Simulation summary

At the r2SCAN+rVV10 level, NbV2MoO6 (R3) shows a maximum spin magnetic moment on a single atom of 1.892 μB. According to PBE+D3(BJ), Si substituting for Sb (3-fold site) in Sb2SSeTe (R3m) (1 in 14) has a cell length a of 4.054 Å, a c-axis lattice parameter of 28.34 Å, an average nearest-neighbor distance at the 3-coordinate dopant site of 2.200 Å and a change in average atomic volume of -0.301 %. At the rev-vdW-DF2 level, As substituting for Se in SbSeI (P21/c) (1 in 12) shows a cell length a of 4.134 Å, a cell parameter along the b axis of 10.47 Å, a c-axis lattice parameter of 8.762 Å, an average nearest-neighbor distance at the 3-coordinate dopant site of 2.745 Å and a change in average atomic volume of -0.219 %. According to GGA-PBEsol, Se substituting for O in HfSiO (P4/nmm) (1 in 8) has a c-axis lattice parameter of 7.221 Å, an average nearest-neighbor distance at the 5-coordinate dopant site of 2.631 Å and a change in average atomic volume of 9.822 %. At the r²SCAN level, O substituting for N (site 4 of 4) in ScAl5N6 (R3) (1 in 12) shows a net spin magnetic moment per cell of 0.907 μB and a maximum spin magnetic moment on a single atom of 0.150 μB. According to LDA, CuZnPd₂Ir₄B₄ (P1) has a DOS within ~0.4 eV of EF of 0.330 states/eV per atom. At the GGA-PBE level, the (11-20) surface of Al2CS (R3m) (6.9 Å film) shows an ionization energy of 4.85 eV. At the GGA-PBEsol level, a neutral missing Th atom in ThSb₂ (Cmme) (24-atom simulation cell, +1.5% equibiaxial strain parallel to (110)) shows a DOS within ~0.4 eV of EF of 0.659 states/eV per atom. At the GGA-PBE level, N substituting for O in NaReO4 (I41/a) (12.5% N) shows a calculated largest energy gap near the Fermi level of 2.381 eV and a calculated energy separation between the highest filled and lowest empty states of 0.297 eV. At the GGA-PBEsol level, the (11-20) surface plane of Ba₂PCl (R-3m) (4.6 Å thick film) shows a conduction band minimum below the vacuum level of 1.62 eV. At the PET-MAD-S 1.6 (machine-learned potential) level, CaZnCu4 (Cmmm) shows an atomic volume of 15.1 Å³/atom. At the r²SCAN level, a free-standing 2D crystal of Ge₂Sc₂Se₅ (P-3m1) (2-layer) shows an ionization energy of 5.93 eV. At the r2SCAN+D3(BJ) level, a free-standing 2D crystal of CdCl₂ (R-3m) (2-layer) shows an ionization energy of 8.38 eV. At the PBEsol+D3 level, In₄Se₃S (P2₁) shows an atomic volume of 24.6 Å³/atom. According to GGA-PBEsol, a Na atom occupying a Zr lattice site in V₂Zr (I4₁/amd) (+2.4% (001) epitaxial strain, dopant fraction 1/8) has a DOS within ~0.4 eV of EF of 1.528 states/eV per atom. At the GGA-PBE level, the (10-10) surface plane of ZrHfC₂ (R-3m) (4.8 Å thick film) shows a surface energy γ of 3.87 J/m2. According to LDA, the (110) surface plane of 3C-SiC (H-terminated 13.9 Å slab) has a conduction band minimum below the vacuum level of 3.60 eV. At the PET-OMat-S+D3(BJ) (machine-learned potential) level, neutral antisite Se on the Pt sublattice in PtSnS₂Se₂ (P3m1) (24-atom host supercell, chemical potentials taken from the elemental phases) shows a ΔEf of 1.76 eV. At the GGA-PBE level, a (001)-oriented film of MoGe₂ (thickness of about 12 Å, with substitution of the outermost Ge by Si) shows an electron work function of 4.42 eV. At the GGA-PBE level, ferroelectric NaNO₂ shows an atomic volume of 14.0 Å³/atom. Experimentally, NaNO2 (Imm2) has a volume of 13.83 Å³/atom (diffraction). At the GGA-PBEsol level, a B atom occupying a Si lattice site (next to 1 C) in Si₇C (P-43m) (1 out of 28) shows a cell length a of 5.117 Å, a ⟨dNN⟩ at the dopant site of 1.739 Å and a change in average atomic volume of -2.863 %. At the r²SCAN level, Mo₂W₂ScHf (Imm2) shows a cell length a of 5.331 Å, a cell parameter along the b axis of 5.388 Å, a c-axis lattice parameter of 7.582 Å, a density ρ of 11.94 g/cc, an average nearest-neighbour interatomic distance of 2.823 Å and an average distance d_avg from Mo to the 6 nearest atoms of 2.675 Å. According to GGA-PBEsol, the (010) surface plane of Ni₂CoFe₃ (C2/m) (3.6 Å thick film) has a magnetic moment per atom of 2.00 μ_B/atom. According to GGA-PBE, the (110) surface plane of cubic CdSe (F-43m) (8.6 Å thick film) has an ionization energy of 5.63 eV. Measurements on CdSe (phase not stated) find an ionisation energy of 6.62 eV (single crystal, (110) face, 1x1 surface).